wurtzite InAs [P6<sub>3</sub>mc, no. 186]
functional: PBEsol+D3(BJ)
remark: without LO-TO splitting
maximum zone-center phonon frequency (no LO-TO splitting): 221 1/cm
experiment: InAs (P63mc): highest zone-centre phonon 217.2 cm⁻¹ (nanostructure, 78 K, Raman scattering)

YScSi<sub>2</sub>O<sub>7</sub> [C2, no. 5], under biaxial strain of +1.2% in the (001) plane
functional: DFT (r2SCAN)
remark: without LO-TO splitting
maximum zone-center phonon frequency (no LO-TO splitting): 1050 1/cm

ordered Hg<sub>0.5</sub>Zn<sub>0.5</sub>Se [P3m1, no. 156]
functional: DFT (LDA)
remark: without LO-TO splitting
maximum zone-center phonon frequency (no LO-TO splitting): 218 1/cm

anatase HfO<sub>2</sub>, +3.6% [110]/[001] shear strain
functional: DFT (PBEsol)
remark: without LO-TO splitting
maximum zone-center phonon frequency (no LO-TO splitting): 657 1/cm
experiment: unstrained HfO2 (monoclinic, P21/c): highest zone-centre phonon 774 cm⁻¹ (highest Raman-active mode, Raman spectroscopy)

Bi<sub>2</sub>S<sub>3</sub> [R-3m, no. 166], +1.5% (0001) biaxial strain, out-of-plane dimension fixed
functional: optB88-vdW
remark: without LO-TO splitting
maximum zone-center phonon frequency (no LO-TO splitting): 242 1/cm

MgZn<sub>2</sub>Te<sub>3</sub> [P6<sub>3</sub>mc, no. 186], cell parameters taken from CdZn<sub>2</sub>Te<sub>3</sub>
functional: DFT (r2SCAN)
remark: without LO-TO splitting
maximum zone-center phonon frequency (no LO-TO splitting): 289 1/cm

tetragonal LaOBiS<sub>2</sub>
functional: PBE+D3(BJ)
remark: without LO-TO splitting
maximum zone-center phonon frequency (no LO-TO splitting): 492 1/cm

MnFe<sub>2</sub>Ni<sub>9</sub> [P4/mmm, no. 123]
functional: MACE-MPA-0 (machine-learned potential)
remark: without LO-TO splitting
maximum zone-center phonon frequency (no LO-TO splitting): 268 1/cm

Ge5Si3 [P3m1], +1.5% biaxial strain in the (0001) plane
functional: DFT (LDA)
remark: without LO-TO splitting
maximum zone-center phonon frequency (no LO-TO splitting): 403 1/cm

Ge2ZrTiO6 [P4/mmm]
functional: SevenNet-l3i5 (machine-learned potential)
remark: without LO-TO splitting
maximum zone-center phonon frequency (no LO-TO splitting): 791 1/cm

WHfCN [R3m]
functional: MACE-MPA-0 (machine-learned potential)
remark: without LO-TO splitting
maximum zone-center phonon frequency (no LO-TO splitting): 554 1/cm

Fe<sub>2</sub>PtCo [Pmm2, no. 25]
functional: PET-OMat-S (machine-learned potential)
remark: without LO-TO splitting
maximum zone-center phonon frequency (no LO-TO splitting): 256 1/cm

W3Mo5N8 [Pmm2], Pmm2 order with 56% unlike pairs
functional: PET-OMat-S (machine-learned potential)
remark: without LO-TO splitting
maximum zone-center phonon frequency (no LO-TO splitting): 607 1/cm

AgSbS<sub>2</sub> [R3m, no. 160]
functional: MACE-MPA-0 (machine-learned potential)
remark: without LO-TO splitting
maximum zone-center phonon frequency (no LO-TO splitting): 338 1/cm

CoNi3Al8 [P4/mmm]
functional: SevenNet-l3i5 (machine-learned potential)
remark: without LO-TO splitting
maximum zone-center phonon frequency (no LO-TO splitting): 333 1/cm

ordered AlAs<sub>0.75</sub>Sb<sub>0.25</sub> [Pmm2, no. 25], under biaxial strain of -0.8% in the (100) plane
functional: GFN1-xTB (tight binding)
remark: without LO-TO splitting
maximum zone-center phonon frequency (no LO-TO splitting): 365 1/cm

ordered InP<sub>0.5</sub>Sb<sub>0.5</sub> [P-4m2, no. 115]
functional: DFT (PBE)
remark: without LO-TO splitting
maximum zone-center phonon frequency (no LO-TO splitting): 265 1/cm

CLYC (Cs<sub>2</sub>LiYCl<sub>6</sub>), under uniaxial strain of +1% in the [110] direction
functional: DFT (r2SCAN)
remark: without LO-TO splitting
maximum zone-center phonon frequency (no LO-TO splitting): 280 1/cm

InScNP [P3m1], +1.5% biaxial strain in the (0001) plane
functional: PET-OMAD-S (machine-learned potential)
remark: without LO-TO splitting
maximum zone-center phonon frequency (no LO-TO splitting): 471 1/cm

ordered Zr<sub>0.25</sub>Ti<sub>0.75</sub>WSi<sub>2</sub> [Pm, no. 6]
functional: MACE-MPA-0 (machine-learned potential)
remark: doubtful: it relaxed to a cell whose proportions differ from the given one's by over 8%; without LO-TO splitting
maximum zone-center phonon frequency (no LO-TO splitting): 416 1/cm

TiSiO<sub>4</sub> [C2, no. 5]
functional: MACE-MPA-0+D3(BJ) (machine-learned potential)
remark: without LO-TO splitting
maximum zone-center phonon frequency (no LO-TO splitting): 1068 1/cm

D019 Ti<sub>3</sub>Ga [P6<sub>3</sub>/mmc, no. 194], under uniaxial strain of -1.5% in the [11-20] direction
functional: DFT (PBEsol)
remark: without LO-TO splitting
maximum zone-center phonon frequency (no LO-TO splitting): 290 1/cm

WNbGe<sub>2</sub>Si<sub>2</sub> [P4mm, no. 99]
functional: PET-MAD-S 1.6 (machine-learned potential)
remark: without LO-TO splitting
maximum zone-center phonon frequency (no LO-TO splitting): 347 1/cm

TlI, atomically thin sheet, biaxial strain ε<sub>∥</sub> = +0.5%
functional: DFT (LDA)
remark: without LO-TO splitting
maximum zone-center phonon frequency (no LO-TO splitting): 94 1/cm

zinc-blende ZnSe, under biaxial strain of -0.5% in the (001) plane
functional: DFT (PBE)
remark: without LO-TO splitting
maximum zone-center phonon frequency (no LO-TO splitting): 197 1/cm
experiment: unstrained ZnSe (zincblende, F-43m): highest zone-centre phonon 207 cm⁻¹ (Raman scattering)

wurtzite HgTe, under biaxial strain of -1.2% in the (11-20) plane
functional: DFT (PBE)
remark: without LO-TO splitting
maximum zone-center phonon frequency (no LO-TO splitting): 128 1/cm
experiment: HgTe (zinc blende, F-43m): highest zone-centre phonon 116 cm⁻¹ (film, 1.5 K, resonant Raman scattering)

ZrSiS [P4/nmm, no. 129], under uniaxial strain of +0.8% in the [100] direction
functional: PET-MAD-S 1.6 (machine-learned potential)
remark: without LO-TO splitting
maximum zone-center phonon frequency (no LO-TO splitting): 322 1/cm
experiment: unstrained ZrSiS (tetragonal PbFCl-type, P4/nmm): highest zone-centre phonon 347 cm⁻¹ (single crystal, 300 K, Raman spectroscopy)

MgCdGa4O8 [F-43m]
functional: DFT (PBE)
remark: without LO-TO splitting
maximum zone-center phonon frequency (no LO-TO splitting): 708 1/cm

PbSnO<sub>2</sub> [P4mm, no. 99]
functional: rev-vdW-DF2
remark: without LO-TO splitting
maximum zone-center phonon frequency (no LO-TO splitting): 425 1/cm

VSSe, sheet, +0.5% biaxial strain in its plane
functional: PET-OMat-S (machine-learned potential)
remark: without LO-TO splitting
maximum zone-center phonon frequency (no LO-TO splitting): 377 1/cm

ordered MoS<sub>0.75</sub>SeTe<sub>0.25</sub> [P3m1, no. 156]
functional: GFN1-xTB (tight binding)
remark: doubtful: it relaxed to a cell whose proportions differ from the given one's by over 8%; without LO-TO splitting
maximum zone-center phonon frequency (no LO-TO splitting): 396 1/cm

ZrTaCSi [R3m, no. 160]
functional: PET-OMat-S (machine-learned potential)
remark: without LO-TO splitting
maximum zone-center phonon frequency (no LO-TO splitting): 619 1/cm